Calculated properties

We ran r2SCAN meta-GGA on Sc5Cu4Zn [P4/mmm, #123] and found that its theoretical band gap is 0.0 eV.
When BaCaZnF6 [Imma, #74] is calculated with HSE06 hybrid DFT, the theoretical band gap is 7.1 eV.
When LiSr4Tm3Se8 [R-3m, #166] is calculated with HSE06 hybrid DFT (remark: 4f levels left out), the theoretical band gap is 0.0 eV.
When Zr5Re24 [I-43m, #217] is calculated with r2SCAN meta-GGA, the theoretical band gap is 0.0 eV. Experimentally, Zr5Re24 (I-43m) has a band gap of 0 eV (α-Mn type (χ phase), a metal, no gap).
We ran HSE06 hybrid DFT on Sr5Al2F16 [Ccce, #68] and found that its theoretical band gap is 9.3 eV.
We ran r2SCAN meta-GGA on La2Pd5P2 [P4/mmm] and found that its theoretical band gap is 0.0 eV.
When Ba2CeThN4 [P2/m, #10] is calculated with HSE06 hybrid DFT, the theoretical band gap is 0.9 eV.
When Pd8TeSe2 [C2/m, #12] is calculated with HSE06 hybrid DFT, the theoretical band gap is 0.0 eV.
When YGaCl4 [C2/c, #15] is calculated with HSE06 hybrid DFT, the theoretical band gap is 4.4 eV.
We ran HSE06 hybrid DFT on NaMgAlCl6 [P-31c, #163] and found that its theoretical band gap is 6.5 eV.
When Ca2PdAs2 [C2/m, #12] is calculated with HSE06 hybrid DFT, the theoretical band gap is 0.0 eV.
When Rb8Co3O8 [C2/m, #12] is calculated with HSE06 hybrid DFT, the theoretical band gap is 3.1 eV.
When Cs3AmSb2O6 [P-3m1, #164] is calculated with HSE06 hybrid DFT, the theoretical band gap is 2.9 eV.
We ran r2SCAN meta-GGA on InSbO4 [Cmmm] and found that its theoretical band gap is 1.4 eV.
We ran r2SCAN+rVV10 on Bi4Te3S3 [R3m, #160] and found that its theoretical band gap is 0.5 eV. In the lab, Bi2Te1.5S1.5 (alloy, R-3m) shows a band gap of 0.2 eV (ARPES at 10-80 K).
When RbLaTa2O7 [P4/mmm, #123] is calculated with HSE06 hybrid DFT, the theoretical band gap is 3.9 eV. In experiments on it, the optical gap is 3.88 eV (roughly, at an unstated temperature, from a Tauc plot, on a powder).
We ran HSE06 hybrid DFT on C8H6CdClN3O3S [P2_1, #4] and found that its theoretical band gap is 5.3 eV.
We ran HSE06 hybrid DFT on MgCrTiS4 [Imma, #74] and found that its theoretical band gap is 1.4 eV.
When K2S2O7 [C2/c] is calculated with GW (G0W0@r2SCAN), the theoretical band gap is 9.5 eV.
We ran HSE06 hybrid DFT on PtS2Cl2 [C2/m, #12] and found that its theoretical band gap is 1.4 eV.
We ran HSE06 hybrid DFT on Cs3Mn4P12O36 [Cm, #8] and found that its theoretical band gap is 1.5 eV.
We ran HSE06 hybrid DFT on TiV2Te6 [P-1, #2] and found that its theoretical band gap is 0.0 eV.
We ran HSE06 hybrid DFT on ReO2Cl3 [Pnnm, #58] and found that its theoretical band gap is 3.1 eV.
When CaNi2Sn2 [P4/nmm, #129] is calculated with r2SCAN meta-GGA, the theoretical band gap is 0.0 eV.
We ran HSE06 hybrid DFT on Na3MgIn3Br8 [R-3m, #166] and found that its theoretical band gap is 2.9 eV.
We ran HSE06 hybrid DFT on MgNiPuO6 [C2/c] and found that its theoretical band gap is 2.3 eV.
When Ca2LaPaBi4 [P2/m] is calculated with HSE06 hybrid DFT, the theoretical band gap is 0.4 eV.
When K4UO5 [P-1, #2] is calculated with HSE06 hybrid DFT, the theoretical band gap is 4.0 eV.
When Nb6Si5 [Ibam, #72] is calculated with r2SCAN meta-GGA, the theoretical band gap is 0.0 eV.
When Rb2PbHgF6 [Fm-3m, #225] is calculated with HSE06 hybrid DFT, the theoretical band gap is 3.4 eV.
We ran HSE06 hybrid DFT on NaCuF3 [P21/c] and found that its theoretical band gap is 4.1 eV.
We ran HSE06 hybrid DFT on Sr2CuF7 [C2/c, #15] and found that its theoretical band gap is 2.9 eV.